Computed values

Crystal & Symmetry & Case & Method & Remark & V/N [Å³ per atom] & experiment \\
\hline
ZrRuRhZn & No. 47 & - & SevenNet-l3i5 (machine-learned potential) & - & 15.8 & - \\
Cu$_{3}$P (copper(I) phosphide) & No. 194 & - & PBEsol & - & 12.3 & Cu3P (P63cm): volume = 12.48 Å³/atom (diffraction) \\
monoclinic ordered Mo$_{0.5}$W$_{0.5}$TiSiGe$_{3}$ & C2 & - & HSE06 & - & 14.9 & - \\
Sn$_{3}$GeO$_{8}$ & No. 65 & - & BLYP & - & 12.3 & - \\
CdZn2In2O6 & R3m & +1.5% biaxial strain in the (11-20) plane & SevenNet-0 (machine-learned potential) & - & 14.2 & - \\
CsAcS$_{2}$ & No. 194 & - & SevenNet-l3i5+D3(BJ) (machine-learned potential) & - & 33.3 & - \\
NbAu$_{2}$ & No. 139 & - & PBEsol & - & 17.0 & NbAu2 (P6/mmm): volume = 16.69 Å³/atom (diffraction) \\
Mn3PdC & Pm-3m & - & PBEsol & not the ground state & 11.6 & - \\